According to hybrid DFT (HSE06), Al$_2$Y (I4/mmm) has a volume of 21.2 Å³ per atom.

According to DFT (r2SCAN), Ba$_4$Zn$_3$AgGe$_4$ (I$\bar{4}$2m) has a volume of 26.9 Å³ per atom.

According to DFT-PBEsol, CsCdSb (P6$_3$/mmc) has a volume of 39.2 Å³ per atom.

According to DFT (r2SCAN), La$_2$Cu$_2$In (Immm) has a volume of 23.9 Å³ per atom. Experiment gives La2Cu2In (P4/mbm) a volume of 24.39 Å³/atom (diffraction).

According to MACE-MPA-0 (machine-learned potential), Au$_2$Sn (P4/nmm) has a volume of 21.2 Å³ per atom.

According to TPSS, TiTaSi$_2$ (Pmc2$_1$) has a volume of 14.8 Å³ per atom.

At the SevenNet-0 (machine-learned potential) level, W$_3$Si$_4$ (I4/mmm) shows a volume of 14.1 Å³ per atom.

According to Stillinger-Weber (force field), zinc-blende gallium mononitride has a volume of 11.5 Å³ per atom. In experiments on GaN (P63mc), the volume is 11.52 Å³/atom (diffraction).

At the r2SCAN+rVV10 level, Ba$_2$Cu$_2$Cd$_2$S$_5$ (C2/m) (-1% [001] uniaxial strain) shows a volume of 22.5 Å³ per atom.

According to MACE-MPA-0 (machine-learned potential), PdNiCuIn (I$\bar{4}$m2) has a volume of 14.6 Å³ per atom.

At the DFT (r2SCAN) level, AgF$_{6}$Fr$_{2}$Ga (Fm-3m) (+1.5% biaxial strain in the (111) plane) shows a volume of 17.9 Å³ per atom.

At the PET-MAD-S 1.6 (machine-learned potential) level, ZnIn$_4$As$_4$Se (R3m) shows a volume of 27.4 Å³ per atom.

At the MACE-MPA-0 (machine-learned potential) level, SrZrN$_2$ (R$\bar{3}$m) shows a volume of 14.7 Å³ per atom.

According to PBE0, NaICl2 (C2/c) (-1% biaxial strain in the (001) plane) has a volume of 31.6 Å³ per atom.

At the DFT (r2SCAN) level, D022 VPt3 (I4/mmm) (+3% biaxial strain in the (100) plane) shows a volume of 15.1 Å³ per atom. In the lab, unstrained VPt3 (I4/mmm) shows a volume of 14.58 Å³/atom (diffraction).

At the DFT (r2SCAN) level, alpha′-digallium trisulfide (Cc) (-1.5% [010] uniaxial strain) shows a volume of 21.8 Å³ per atom. When unstrained Ga2S3 (Cc) is measured, the volume is 21.34 Å³/atom (294 K, diffraction).